{"formula": "Tl2Pb2NpO6", "sg": "No. 12", "xc": "r2SCAN+U", "electric field gradient (EFG) V_zz at thallium nuclei [×10²¹ V/m²]": 8.48, "quadrupole asymmetry parameter for thallium": 0.72, "electric field gradient (EFG) V_zz at lead nuclei [×10²¹ V/m²]": 24.6, "quadrupole asymmetry parameter for lead": 0.86}
{"formula": "NaBa3Y3Si6O20", "sg": "No. 40", "xc": "r²SCAN", "Pugh ratio (K/G)": 1.95, "longitudinal wave velocity [km s⁻¹]": 6.24, "transverse elastic wave velocity v_t [km s⁻¹]": 3.45, "mean sound speed [km s⁻¹]": 3.84, "Debye characteristic temperature [K]": 469, "minimal lattice thermal conductivity (k_min) [W m⁻¹ K⁻¹]": 1.2}
{"formula": "V2Co2Au", "sg": "No. 127", "xc": "r²SCAN", "plasma energy ħω_p [eV]": 2.81, "Fermi-surface rms average of v_F [×10⁵ m/s]": 2.21, "product of electrical resistivity ρ and carrier mean free path λ [×10⁻¹⁶ Ω m²]": 14.9, "min. plasma freq. [eV]": 2.30, "maximum plasma frequency [eV]": 3.62, "best-axis ρλ [×10⁻¹⁶ Ω m²]": 9.51}
{"formula": "ordered Sr0.75Ca0.25O", "sg": "No. 221", "xc": "r²SCAN", "Pugh ratio (K/G)": 1.54, "longitudinal wave velocity [km s⁻¹]": 6.28, "transverse elastic wave velocity v_t [km s⁻¹]": 3.70, "mean sound speed [km s⁻¹]": 4.10, "Debye characteristic temperature [K]": 481, "minimal lattice thermal conductivity (k_min) [W m⁻¹ K⁻¹]": 1.2}
{"formula": "Ag2ZnGa2", "sg": "No. 36", "xc": "r²SCAN", "partial DOS of Ag 4d states at E_F per eV and Ag atom": 0.048, "partial DOS of Zn 3d states at E_F per eV and Zn atom": 0.007, "partial DOS of Ga 4s states at E_F per eV and Ga atom": 0.074, "partial DOS of Ga 4p states at E_F per eV and Ga atom": 0.30}
{"formula": "Zr8In", "sg": "I4/mmm", "xc": "r²SCAN", "mean atoms-in-molecules (AIM) basin volume for Zr [Å^3]": 22.2, "mean atoms-in-molecules (AIM) basin volume for In [Å^3]": 29.1}
{"formula": "CaNbPd6", "sg": "P4/mmm", "xc": "r²SCAN", "real part of the relative permittivity at 633 nm": -0.54, "imaginary part of the dielectric function at 633 nm": 37}
{"formula": "TaFeCo2", "sg": "No. 123", "xc": "r²SCAN", "remark": "metallic, and in good metals electrons carry most of the heat", "Pugh ratio (K/G)": 2.56, "longitudinal wave velocity [km s⁻¹]": 5.44, "transverse elastic wave velocity v_t [km s⁻¹]": 2.76, "mean sound speed [km s⁻¹]": 3.09, "Debye characteristic temperature [K]": 400, "minimal lattice thermal conductivity (k_min) [W m⁻¹ K⁻¹]": 1.2}
{"formula": "AlZr4Se8", "sg": "F-43m", "xc": "r²SCAN", "mean atoms-in-molecules (AIM) basin volume for Al [Å^3]": 6.9, "mean atoms-in-molecules (AIM) basin volume for Zr [Å^3]": 14.2, "mean atoms-in-molecules (AIM) basin volume for Se [Å^3]": 31.9}
{"formula": "AlRhCl6", "sg": "C2", "xc": "r2SCAN+rVV10 shifted to the HSE06 gap", "direct optical absorption onset E_onset at 1 μm⁻¹ [eV]": 3.62, "calculated optical absorption onset relative to E_g [eV]": 0.15, "direct optical absorption onset E_onset at 10 μm⁻¹ [eV]": 3.72, "optical absorption coefficient for vertical transitions at a wavelength of 589 nm [per μm]": 0.00, "ideal solar conversion efficiency of a 0.5 micron thick PV cell without phonon-assisted absorption [%]": 0.8}
{"formula": "YSc2Cu2Ga2", "sg": "R-3m", "xc": "r²SCAN", "electric field gradient (EFG) V_zz at copper nuclei [×10²¹ V/m²]": 5.10, "quadrupole asymmetry parameter for copper": 0.00, "magnitude of C_Q(Cu) [MHz]": 27.1, "highest Cu NQR frequency [MHz]": 13.6, "electric field gradient (EFG) V_zz at gallium nuclei [×10²¹ V/m²]": 4.07, "quadrupole asymmetry parameter for gallium": 0.00}
{"formula": "Pd2Ge", "sg": "No. 139", "xc": "r²SCAN", "formation energy per atom [eV atom⁻¹]": -0.44}
{"formula": "Li2YScTe4", "sg": "P2/m", "xc": "r2SCAN shifted to the HSE06 gap with spin–orbit coupling", "RI (λ = 589 nm, ⊥ ab plane)": 3.20, "n (E ∥ b, λ = 589 nm)": 3.69, "real part of the refractive index for E ∥ a at 589 nm": 3.76}
{"formula": "Sr2NiCmO6", "sg": "No. 225", "xc": "HSE06", "calculated band-gap energy [eV]": 0.00}
{"formula": "Ni8GaAs2", "sg": "No. 71", "xc": "r²SCAN", "shear elastic modulus [GPa]": 68.4, "elastic modulus (E) [GPa]": 183, "Poisson ratio": 0.34, "density ρ [g cm⁻³]": 8.94, "bulk modulus −V(∂P/∂V) [GPa]": 190, "universal anisotropy": 0.61}
{"formula": "Rb2K3NaF6", "sg": "No. 12", "xc": "r²SCAN", "cell volume per atom [Å³/atom]": 18.9}
{"formula": "MgCu2-type ZrFe2", "xc": "r²SCAN", "total magnetic moment per atom [μB per atom]": 1.19, "experiment": "saturation moment per atom 1.153 μB (single crystal, 4.2 K, saturation magnetization)"}
{"formula": "Ti6FeP2", "sg": "No. 189", "xc": "r²SCAN", "electric field gradient (EFG) V_zz at iron nuclei [×10²¹ V/m²]": 9.48, "quadrupole asymmetry parameter for iron": 0.02, "electric field gradient (EFG) V_zz at phosphorus nuclei [×10²¹ V/m²]": 0.33, "quadrupole asymmetry parameter for phosphorus": 0.18}
{"formula": "Th8HfS17", "sg": "No. 12", "xc": "r²SCAN", "plasma energy ħω_p [eV]": 0.99, "Fermi-surface rms average of v_F [×10⁵ m/s]": 1.87, "product of electrical resistivity ρ and carrier mean free path λ [×10⁻¹⁶ Ω m²]": 109, "min. plasma freq. [eV]": 0.27, "maximum plasma frequency [eV]": 1.40, "best-axis ρλ [×10⁻¹⁶ Ω m²]": 61.2}
{"formula": "SrScF5", "sg": "No. 71", "xc": "r²SCAN", "Pugh ratio (K/G)": 2.59, "longitudinal wave velocity [km s⁻¹]": 5.76, "transverse elastic wave velocity v_t [km s⁻¹]": 2.91, "mean sound speed [km s⁻¹]": 3.26, "Debye characteristic temperature [K]": 374, "minimal lattice thermal conductivity (k_min) [W m⁻¹ K⁻¹]": 0.96}
{"formula": "Y6Te3Se2S", "sg": "No. 12", "xc": "r2SCAN+rVV10", "electric field gradient (EFG) V_zz at selenium nuclei [×10²¹ V/m²]": -2.01, "quadrupole asymmetry parameter for selenium": 0.22, "electric field gradient (EFG) V_zz at sulfur nuclei [×10²¹ V/m²]": -0.42, "quadrupole asymmetry parameter for sulfur": 0.60, "magnitude of C_Q(S) [MHz]": 0.713, "highest S NQR frequency [MHz]": 0.377}
{"formula": "RbTlS", "sg": "No. 156", "xc": "r2SCAN+rVV10", "conduction-band density-of-states effective mass [mₑ]": 0.30, "effective density of states in the conduction band at room temperature [cm^-3]": 4.2e+18, "ΔE to next CB [eV]": 2.88, "hole effective mass [mₑ]": 1.3, "DOS effective mass m*_DOS (holes) [mₑ]": 3.7, "VB effective density of states at room temperature [cm^-3]": 1.8e+20}
{"formula": "Co5Ir", "sg": "No. 12", "xc": "r²SCAN", "d ln μ/d ln V of the magnetic moment μ": 0.46, "bulk modulus −V(∂P/∂V) [GPa]": 213}
{"formula": "Na4MnSc3Te8", "sg": "No. 166", "xc": "r2SCAN+rVV10", "local magnetic moment on Mn [μ_B]": 4.22}